With r2SCAN, we obtain for Ba4Sr3Ca4 (C2/m) a shear modulus of 7.3 GPa, a Young's modulus of 18.0 GPa, a Poisson ratio of 0.24, a density of 2.74 g/cm³, a hydrostatic bulk modulus of 11.3 GPa and a universal anisotropy index of 3.2. With r2SCAN+rVV10, we obtain for C6H10CuN8O6 (P-1) a shear modulus of 9.9 GPa, a Young's modulus of 26.7 GPa, a Poisson ratio of 0.34, a density of 2.12 g/cm³, a hydrostatic bulk modulus of 17.4 GPa and a universal anisotropy index of 17. Calculations on LiSr₂NH₂ (No. 62) with r2SCAN yield a shear modulus of 21.8 GPa, a Young's modulus of 54.2 GPa, a Poisson ratio of 0.24, a density of 3.27 g/cm³, a hydrostatic bulk modulus of 31.4 GPa and a universal anisotropy index of 2.5. With r2SCAN, we obtain for Sr₂Pd₂Ga₃ (No. 12) a shear modulus of 18.5 GPa, a Young's modulus of 49.3 GPa, a Poisson ratio of 0.33, a density of 5.96 g/cm³, a hydrostatic bulk modulus of 48.7 GPa and a universal anisotropy index of 3.0. Calculations on MgPd₃In₂ (No. 164) with r2SCAN yield a shear modulus of 37.9 GPa, a Young's modulus of 103 GPa, a Poisson ratio of 0.36, a density of 9.39 g/cm³, a hydrostatic bulk modulus of 126 GPa and a universal anisotropy index of 2.6. Calculations on Co₂RuIr₂ (No. 164) with r2SCAN yield a shear modulus of 168 GPa, a Young's modulus of 423 GPa, a Poisson ratio of 0.26, a density of 15.5 g/cm³, a hydrostatic bulk modulus of 292 GPa and a universal anisotropy index of 0.23. With r2SCAN, we obtain for LiAgV₂O₄F₄ (No. 13) a shear modulus of 27.4 GPa, a Young's modulus of 72.1 GPa, a Poisson ratio of 0.32, a density of 4.33 g/cm³, a hydrostatic bulk modulus of 62.7 GPa and a universal anisotropy index of 0.77. Calculations on MnIn₂Se₂S₂ (No. 5) with r2SCAN+rVV10 yield a shear modulus of 16.6 GPa, a Young's modulus of 43.0 GPa, a Poisson ratio of 0.30, a density of 4.61 g/cm³, a hydrostatic bulk modulus of 34.8 GPa and a universal anisotropy index of 1.4. With r2SCAN, we obtain for ZrTi₂Co₃ (No. 123) a shear modulus of 75.0 GPa, a Young's modulus of 193 GPa, a Poisson ratio of 0.28, a density of 7.02 g/cm³, a hydrostatic bulk modulus of 148 GPa and a universal anisotropy index of 0.03. With r2SCAN, we obtain for TbWB₄ (No. 55) a shear modulus of 208 GPa, a Young's modulus of 479 GPa, a Poisson ratio of 0.15, a density of 10 g/cm³, a hydrostatic bulk modulus of 230 GPa and a universal anisotropy index of 0.04. Calculations on Pd₈InP₂ (No. 12) with r2SCAN yield a shear modulus of 37.5 GPa, a Young's modulus of 104 GPa, a Poisson ratio of 0.39, a density of 10.1 g/cm³, a hydrostatic bulk modulus of 162 GPa and a universal anisotropy index of 1.5. With r2SCAN, we obtain for ordered RhIn₀.₈Ga₀.₂ (No. 123) a shear modulus of 68.2 GPa, a Young's modulus of 181 GPa, a Poisson ratio of 0.33, a density of 10.9 g/cm³, a hydrostatic bulk modulus of 178 GPa and a universal anisotropy index of 0.78. With r2SCAN, we obtain for Ti₂MnCoRh₂Ga₂ (No. 115) a shear modulus of 68.1 GPa, a Young's modulus of 179 GPa, a Poisson ratio of 0.32, a density of 8.35 g/cm³, a hydrostatic bulk modulus of 162 GPa and a universal anisotropy index of 2.2. Calculations on LaYCo4P4 (P4/mmm) with r2SCAN yield a shear modulus of 84.4 GPa, a Young's modulus of 209 GPa, a Poisson ratio of 0.24, a density of 6.58 g/cm³, a hydrostatic bulk modulus of 129 GPa and a universal anisotropy index of 0.66. With r2SCAN, we obtain for Ta₄GeC₂P (No. 187) a shear modulus of 140 GPa, a Young's modulus of 352 GPa, a Poisson ratio of 0.25, a density of 12.8 g/cm³, a hydrostatic bulk modulus of 239 GPa and a universal anisotropy index of 0.56. Calculations on Co₅MnS₈ (No. 216) with r2SCAN yield a shear modulus of 56.5 GPa, a Young's modulus of 144 GPa, a Poisson ratio of 0.27, a density of 4.63 g/cm³, a hydrostatic bulk modulus of 106 GPa and a universal anisotropy index of 0.08. With r2SCAN, we obtain for RbZn₂(SeO₃)₂(OH) (No. 2) a shear modulus of 12.1 GPa, a Young's modulus of 30.8 GPa, a Poisson ratio of 0.28, a density of 4.10 g/cm³, a hydrostatic bulk modulus of 21.5 GPa and a universal anisotropy index of 1.4. Calculations on PdAuZn (Cm) with r2SCAN yield a shear modulus of 43.9 GPa, a Young's modulus of 120 GPa, a Poisson ratio of 0.37, a density of 13.3 g/cm³, a hydrostatic bulk modulus of 154 GPa and a universal anisotropy index of 1.1. Calculations on Fe₂PtO (No. 5) with r2SCAN yield a shear modulus of 44.9 GPa, a Young's modulus of 122 GPa, a Poisson ratio of 0.36, a density of 9.85 g/cm³, a hydrostatic bulk modulus of 133 GPa and a universal anisotropy index of 0.82. With r2SCAN, we obtain for HgCo(SCN)4 (I-4) a shear modulus of 4.4 GPa, a Young's modulus of 11.3 GPa, a Poisson ratio of 0.29, a density of 2.89 g/cm³, a hydrostatic bulk modulus of 6.4 GPa and a universal anisotropy index of 3.4. Calculations on BaNi₃ (No. 166) with r2SCAN yield a shear modulus of 32.3 GPa, a Young's modulus of 85.2 GPa, a Poisson ratio of 0.32, a density of 6.77 g/cm³, a hydrostatic bulk modulus of 76.0 GPa and a universal anisotropy index of 6.6. With r2SCAN, we obtain for TaMoFe₄ (No. 216) a shear modulus of 113 GPa, a Young's modulus of 286 GPa, a Poisson ratio of 0.27, a density of 10.5 g/cm³, a hydrostatic bulk modulus of 204 GPa and a universal anisotropy index of 0.02. In experiments on BS (rhombohedral r-BS, R-3m), the bulk modulus is 42.2 GPa (powder, 300 K, synchrotron X-ray diffraction in diamond anvil cell). With r2SCAN+rVV10, we obtain for boron monosulfide (No. 164) a shear modulus of 41.5 GPa, a Young's modulus of 100 GPa, a Poisson ratio of 0.21, a density of 2.56 g/cm³, a hydrostatic bulk modulus of 29.7 GPa and a universal anisotropy index of 24. Calculations on AgGa₄Al₇ (No. 164) with r2SCAN yield a shear modulus of 21.0 GPa, a Young's modulus of 58.0 GPa, a Poisson ratio of 0.38, a density of 4.85 g/cm³, a hydrostatic bulk modulus of 82.2 GPa and a universal anisotropy index of 0.29.